DFT results

At the HSE03 level, rock-salt TiC (Fm-3m) (+1.5% uniaxial strain along [001], other dimensions held) (remark: without LO-TO splitting) shows a highest optical phonon frequency at Γ of 527 cm-1.

According to PET-OMAD-S (machine-learned potential), Sr6S5Te (C2/m, monoclinic) (at the lattice parameters of Ba6S5Te) (remark: without LO-TO splitting) has a highest optical phonon frequency at Γ of 190 cm-1.

According to PBEsol, RbLaIn2Cl6 (R3, rhombohedral) (biaxial ε_∥ = +1.6%, (10-10) plane) (remark: without LO-TO splitting) has a highest optical phonon frequency at Γ of 239 cm-1.

At the SevenNet-0 (machine-learned potential) level, TaRhNi4 (F-43m, cubic) (remark: without LO-TO splitting) shows a highest optical phonon frequency at Γ of 406 cm-1.

According to PET-OMat-S (machine-learned potential), YAlO3 (R-3, rhombohedral) (remark: without LO-TO splitting) has a highest optical phonon frequency at Γ of 675 cm-1.

At the r²SCAN level, Ti4N5 (I4/m, tetragonal) (remark: without LO-TO splitting) shows a highest optical phonon frequency at Γ of 639 cm-1.

According to PET-MAD-S 1.6 (machine-learned potential), NbRuAs (F-43m, cubic) (remark: without LO-TO splitting) has a highest optical phonon frequency at Γ of 239 cm-1.

According to r²SCAN+rVV10, Co2CrS4 (P-42m, tetragonal) (remark: doubtful; without LO-TO splitting) has a highest optical phonon frequency at Γ of 495 cm-1.

According to PBEsol, HgMg5S3Se3 (P3m1, trigonal) (remark: without LO-TO splitting) has a highest optical phonon frequency at Γ of 378 cm-1.

At the PBEsol level, Mg2CuAlSe4 (I-42m, tetragonal) (biaxial ε_∥ = +1.5%, (100) plane) (remark: without LO-TO splitting) shows a highest optical phonon frequency at Γ of 341 cm-1.

At the MACE-MPA-0 (machine-learned potential) level, MgHgO2 (R-3m, rhombohedral) (remark: without LO-TO splitting) shows a highest optical phonon frequency at Γ of 642 cm-1.

According to PET-OMat-S (machine-learned potential), Nb5VMo2 (C2) (-1.5% uniaxial strain along [100]) (remark: without LO-TO splitting) has a highest optical phonon frequency at Γ of 242 cm-1.

At the HSE06 level, KLiMgTe2 (P3m1, trigonal) (remark: without LO-TO splitting) shows a highest optical phonon frequency at Γ of 305 cm-1.

According to PBEsol, BaSnF6 (R-3m) (remark: without LO-TO splitting) has a highest optical phonon frequency at Γ of 565 cm-1.

At the PBEsol level, RbLi2YCl6 (R-3, rhombohedral) (under +5.4% shear between [0001] and [1-100]) (remark: without LO-TO splitting) shows a highest optical phonon frequency at Γ of 323 cm-1.

According to MACE-MPA-0 (machine-learned potential), CdAl2SeTe3 (P1) (on the lattice of ZnAl2SeTe3) (remark: without LO-TO splitting) has a highest optical phonon frequency at Γ of 344 cm-1.

According to HSE06, Hf8CN (Fm-3m, cubic) (at the lattice parameters of Ti8CN) (remark: without LO-TO splitting) has a highest optical phonon frequency at Γ of 779 cm-1.

According to PBEsol, rock-salt InAs (Fm-3m) (-4.5% uniaxial strain along [110]) (remark: without LO-TO splitting) has a highest optical phonon frequency at Γ of 134 cm-1. Experiment gives unstrained InAs (F-43m) a highest zone-centre phonon of 214.8 cm⁻¹.

According to PBEsol, w-AlN (under +2.25% shear between [0001] and [11-20]) (remark: without LO-TO splitting) has a highest optical phonon frequency at Γ of 715 cm-1. Measurements on AlN (F-43m) find a highest zone-centre phonon of 646 cm⁻¹ (film, infrared spectroscopic ellipsometry).

At the PBEsol level, ScB3N4 (Pm, monoclinic) (remark: without LO-TO splitting) shows a highest optical phonon frequency at Γ of 1200 cm-1.

According to HSE06, Sr2MgSb2 (Cmc2_1, orthorhombic) (ε_[001] = -1.6%, uniaxial) (remark: without LO-TO splitting) has a highest optical phonon frequency at Γ of 252 cm-1.

At the r²SCAN level, HfTi5Mo2Ga4 (C2/m, monoclinic) (biaxial ε_∥ = +0.8%, (001) plane) (remark: without LO-TO splitting) shows a highest optical phonon frequency at Γ of 297 cm-1.

According to PBEsol, NbV2C2 (R-3m, rhombohedral) (remark: without LO-TO splitting) has a highest optical phonon frequency at Γ of 645 cm-1.

According to PBEsol, Lu2InS (R-3m, rhombohedral) (remark: without LO-TO splitting) has a highest optical phonon frequency at Γ of 317 cm-1.

According to r²SCAN+D3(BJ)-ATM, K3ScNb2O8 (P-3m1, trigonal) (remark: without LO-TO splitting) has a highest optical phonon frequency at Γ of 905 cm-1.

At the vdW-DF2 level, LaCuOTe (P4/nmm, tetragonal) (at the lattice parameters of AcCuOTe) (remark: doubtful: the cell isn't fully relaxed; without LO-TO splitting) shows a highest optical phonon frequency at Γ of 355 cm-1.

According to rVV10, Nb4Si3GeS4 (I-42m, tetragonal) (remark: without LO-TO splitting) has a highest optical phonon frequency at Γ of 440 cm-1.

At the HSE06 level, HfNb5 (Cmmm, orthorhombic) (at 7.5 gigapascals) (remark: without LO-TO splitting) shows a highest optical phonon frequency at Γ of 229 cm-1.

According to PBEsol, TiW2CN2 (Amm2, orthorhombic) (remark: without LO-TO splitting) has a highest optical phonon frequency at Γ of 709 cm-1.

At the HSE06 level, Ni2CuAl3 (Cmmm, orthorhombic) (at 10 gigapascals) (remark: without LO-TO splitting) shows a highest optical phonon frequency at Γ of 373 cm-1.

At the HSE06 level, CuGaTe2 (P-4m2, tetragonal) (remark: without LO-TO splitting) shows a highest optical phonon frequency at Γ of 229 cm-1.

At the LDA level, LiAuS (Cmcm, orthorhombic) (remark: without LO-TO splitting) shows a highest optical phonon frequency at Γ of 406 cm-1.